Compound & Symmetry & Case & Method & Remark & Result & measured \\
\hline
zinc-blende ZnSe & F-43m & at 4 GPa & HSE06@PBE & - & calculated energy band gap 2.66 eV & ZnSe (F-43m) at ambient pressure: band gap 2.6 eV (0 K) \\
alpha-germanium telluride & R3m, #160 & - & SCAN & - & volume per atom 26.7 A^3/atom & GeTe (Fm-3m): volume 27.27 Å³/atom (diffraction) \\
germanium carbide & R-3m, #166 & - & DFT (PBEsol) & - & volume per atom 12.3 A^3/atom & - \\
alpha-titanium & - & - & WC & - & D(E) averaged from about 0.2 eV below to about 0.2 eV above E_F 1.063 states/eV per atom; mean Fermi speed 2.763 10⁵ m/s & - \\
Li2AgIn & F-43m & - & PET-OMAD-S (machine-learned potential) & without LO-TO splitting & highest phonon wavenumber at q = 0 (without LO–TO splitting) 352 1/cm & - \\
zinc blende cadmium telluride & F-43m, #216 & -0.5% biaxial strain in the (110) plane & DFT (PBE) & - & electron effective mass m* 0.06 mₑ & unstrained CdTe (F-43m): electron mass 0.11 m_e (density-of-states) \\
InGaAlP3 & P3m1 & - & PET-OMAD-S (machine-learned potential) & without LO-TO splitting & highest phonon wavenumber at q = 0 (without LO–TO splitting) 428 1/cm & - \\
CdHgZnTe3 & P3m1 & on the lattice of MgHgZnTe3 & HSE06@PBE & - & calculated smallest direct gap 0.975 eV & - \\
CoNiSi4 & P4/mmm & - & PET-OMAD-S (machine-learned potential) & - & bulk elastic modulus 172 GPa & - \\
SiGe & P-6m2, #187 & +3.6% biaxial strain in the (0001) plane & GFN1-xTB (tight binding) & - & volume per atom 24.5 A^3/atom & - \\
rock-salt ScN & Fm-3m & - & DFT (PBE) & - & bulk elastic modulus 199 GPa & bulk modulus 221 GPa (powder, synchrotron XRD in a diamond anvil cell to 53.9 GPa) \\
B4 magnesium oxide & - & - & DFT (PBEsol) & - & bulk elastic modulus 114 GPa & MgO (periclase, Fm-3m): bulk modulus 163 GPa (adiabatic) \\
MoRuCo2 intermetallic & P4/mmm, #123 & - & SevenNet-l3i5 (machine-learned potential) & - & volume per atom 12.5 A^3/atom & - \\
TiTa2NbC4 (titanium tantalum niobium carbide) & I-4m2, #119 & - & PET-OMAD-S (machine-learned potential) & - & volume per atom 10.7 A^3/atom & - \\
zinc-blende GaSb & F-43m & - & PET-MAD-S 1.6 (machine-learned potential) & - & volume per atom 28.9 A^3/atom & - \\
Al2SbP & P-4m2, #115 & - & DFT (PBEsol) & - & crystallographic density D_x 3.494 g cm⁻³; average nearest-neighbor distance 2.473 Å; mean separation ⟨d⟩ between phosphorus and its 4 closest neighbors 2.424 Å; mean separation ⟨d⟩ between antimony and its 4 closest neighbors 2.617 Å & - \\